DFT results

Crystal; Space group; System; Method; Remark; Result; measured
rhombohedral CoNiAl₄; R-3m; -; PET-OMat-S (machine-learned potential); -; "C44 42.40 GPa; νH 0.331; speed of sound (longitudinal, polycrystalline) 6.367 km s⁻¹; polycrystalline transverse sound velocity 3.204 km s⁻¹; ΘD (elastic) 432.2 K"; -
hexagonal ScNbAs₂; P-6m2; -; SevenNet-0+D3(BJ) (machine-learned potential); -; "C44 65.39 GPa; νH 0.373; speed of sound (longitudinal, polycrystalline) 4.941 km s⁻¹; polycrystalline transverse sound velocity 2.220 km s⁻¹; ΘD (elastic) 281.5 K"; -
rhombohedral ordered Mg₀.₂Zn₀.₈S; R3m; -; PET-OMAD-S (machine-learned potential); -; "C44 22.52 GPa; νH 0.322; speed of sound (longitudinal, polycrystalline) 5.393 km s⁻¹; polycrystalline transverse sound velocity 2.762 km s⁻¹; ΘD (elastic) 340.1 K"; -
hexagonal TaW₄CN₄; P-6m2; -; PET-OMAD-S (machine-learned potential); -; C44 139.9 GPa; -
CuAu-ordered In₀.₅Al₀.₅As; -; -; PET-OMat-S (machine-learned potential); -; "C44 40.55 GPa; νH 0.268; calculated Vickers hardness (empirical relation) 4.723 GPa; speed of sound (longitudinal, polycrystalline) 4.638 km s⁻¹; polycrystalline transverse sound velocity 2.610 km s⁻¹; ΘD (elastic) 290.5 K"; -
tetragonal AlPS₄; I-4; -; PET-OMAD-S (machine-learned potential); -; "C44 26.05 GPa; νH 0.231; speed of sound (longitudinal, polycrystalline) 4.374 km s⁻¹; polycrystalline transverse sound velocity 2.586 km s⁻¹; ΘD (elastic) 304.3 K"; -
cubic Fe₄Co₃Ni; Im-3m; -; PBE; -; "C44 121.8 GPa; highest spin moment of any atom 2.743 Bohr magnetons"; -
tetragonal ordered SnTe₀.₅S₀.₅; P4/mmm; with the lattice vectors of Pb₂TeS; r2SCAN; -; "C44 17.24 GPa; νH 0.206; speed of sound (longitudinal, polycrystalline) 3.603 km s⁻¹; polycrystalline transverse sound velocity 2.193 km s⁻¹; ΘD (elastic) 229.3 K"; -
trigonal Ca₂AsCl; P3m1; -; PET-MAD-S 1.6 (machine-learned potential); -; "C44 2.98 GPa; νH 0.377"; -
rhombohedral InB₆P₂Sb₅; R3m; -; MACE-MPA-0 (machine-learned potential); -; "C44 3.80 GPa; νH 0.364"; -
trigonal ordered CdS₀.₇₅Se₀.₂₅; P3m1; -; PET-OMAD-S+D3(BJ) (machine-learned potential); -; C44 12.08 GPa; -
L12 ScAl₃; Pm-3m; -; vdW-DF-cx; -; "C44 73.01 GPa; νH 0.182; speed of sound (longitudinal, polycrystalline) 7.763 km s⁻¹; polycrystalline transverse sound velocity 4.838 km s⁻¹; ΘD (elastic) 614.6 K"; Poisson's ratio 0.22 (L1_2, 298 K)
hexagonal Sc₂Ga; P6₃/mmc; -; PET-MAD-S 1.6 (machine-learned potential); -; "C44 51.50 GPa; νH 0.245; speed of sound (longitudinal, polycrystalline) 5.675 km s⁻¹; polycrystalline transverse sound velocity 3.298 km s⁻¹; ΘD (elastic) 399.3 K"; -
tetragonal Co₃Ni₃PdZn; P4mm; -; MACE-MPA-0 (machine-learned potential); -; C44 117.1 GPa; -
tetragonal HfZr₂CrN₄; P4mm; -; MACE-MPA-0 (machine-learned potential); not the ground state; C44 87.25 GPa; -
B2 HfPt; Pm-3m; -; rSCAN; -; "C44 47.17 GPa; νH 0.414; speed of sound (longitudinal, polycrystalline) 3.764 km s⁻¹; polycrystalline transverse sound velocity 1.445 km s⁻¹; ΘD (elastic) 185.8 K"; -
hexagonal Mn₆IrPd; P-6m2; -; MACE-MPA-0 (machine-learned potential); -; "C44 57.47 GPa; νH 0.017; speed of sound (longitudinal, polycrystalline) 3.934 km s⁻¹; polycrystalline transverse sound velocity 2.757 km s⁻¹; ΘD (elastic) 384.0 K"; -
rhombohedral InGa₄AlN₆; R3; -; PET-OMat-S+D3(BJ) (machine-learned potential); -; "C44 88.27 GPa; νH 0.252; calculated Vickers hardness (empirical relation) 15.10 GPa; speed of sound (longitudinal, polycrystalline) 7.184 km s⁻¹; polycrystalline transverse sound velocity 4.135 km s⁻¹; ΘD (elastic) 598.1 K"; -
MoSn3S8; R-3m; -; PET-OMat-S (machine-learned potential); not the ground state; "C44 23.07 GPa; νH 0.225; speed of sound (longitudinal, polycrystalline) 3.938 km s⁻¹; polycrystalline transverse sound velocity 2.346 km s⁻¹; ΘD (elastic) 266.8 K"; -
tetragonal Mn₅Co₃Pt₂; P4/mmm; -; MACE-MPA-0 (machine-learned potential); -; C44 129.3 GPa; -
trigonal In₃Ga₂AlN₆; P3m1; -; GFN1-xTB (tight binding); -; "C44 29.74 GPa; νH 0.315; calculated Vickers hardness (empirical relation) 5.520 GPa; speed of sound (longitudinal, polycrystalline) 4.954 km s⁻¹; polycrystalline transverse sound velocity 2.573 km s⁻¹; ΘD (elastic) 348.3 K"; -
RuPtGa2; P4/mmm; -; PET-OMat-S (machine-learned potential); -; "C44 54.29 GPa; νH 0.352; speed of sound (longitudinal, polycrystalline) 4.582 km s⁻¹; polycrystalline transverse sound velocity 2.192 km s⁻¹; ΘD (elastic) 301.2 K"; -
cubic CsGeI₃; Pm-3m; -; r2SCAN; -; "C44 10.36 GPa; νH 0.241; speed of sound (longitudinal, polycrystalline) 2.838 km s⁻¹; polycrystalline transverse sound velocity 1.658 km s⁻¹; ΘD (elastic) 157.9 K"; -
tetragonal TaTiWC₃; I4mm; -; PET-OMat-S (machine-learned potential); -; "C44 143.5 GPa; νH 0.266; speed of sound (longitudinal, polycrystalline) 6.885 km s⁻¹; polycrystalline transverse sound velocity 3.889 km s⁻¹; ΘD (elastic) 585.0 K"; -
hexagonal ZnS; -; -; Stillinger-Weber (force field); -; C44 20.43 GPa; C44 29 GPa (single crystal, ultrasonic)
Hf2Nb2TiC5; I4mm; -; PET-OMat-S (machine-learned potential); -; "C44 157.1 GPa; νH 0.215; speed of sound (longitudinal, polycrystalline) 7.264 km s⁻¹; polycrystalline transverse sound velocity 4.376 km s⁻¹; ΘD (elastic) 635.8 K"; -
Zn8S3Se3Te2; P3m1; -; PET-OMat-S (machine-learned potential); -; C44 20.47 GPa; -
trigonal WSSe; P-3m1; -; PET-OMAD-S+D3(BJ) (machine-learned potential); -; "C44 22.43 GPa; νH 0.253"; -
cubic Mo; Im-3m; -; PBEsol; -; "C44 107.2 GPa; direction-averaged ωp 8.831 eV; directionally averaged resistivity–mean free path product 5.870 10⁻¹⁶ Ω m²; νH 0.305; speed of sound (longitudinal, polycrystalline) 6.582 km s⁻¹; polycrystalline transverse sound velocity 3.490 km s⁻¹"; "C44 110 GPa (single crystal, 293 K, ultrasonic), plasma energy 7.2 eV (295 K, Drude fit), Poisson's ratio 0.3, longitudinal speed of sound 6.44 km/s (polycrystal), transverse speed of sound 3.35 km/s (polycrystal, 295 K); Mo (Im-3m): product of resistivity and mean free path 7.7 10⁻¹⁶ Ω m² (film, 295 K, by Fuchs' model, Fuchs-Sondheimer fit of resistivity against thickness)"
rhombohedral InBNP; R3m; -; PBEsol; -; C44 52.28 GPa; -
hexagonal Sc₂ZnSiO₆; P-6m2; -; MACE-MPA-0 (machine-learned potential); -; C44 53.39 GPa; -
rhombohedral Pb₂NCl; R-3m; -; PET-OMAD-S (machine-learned potential); -; "C44 31.06 GPa; νH 0.328; speed of sound (longitudinal, polycrystalline) 3.170 km s⁻¹; polycrystalline transverse sound velocity 1.606 km s⁻¹; ΘD (elastic) 191.1 K"; -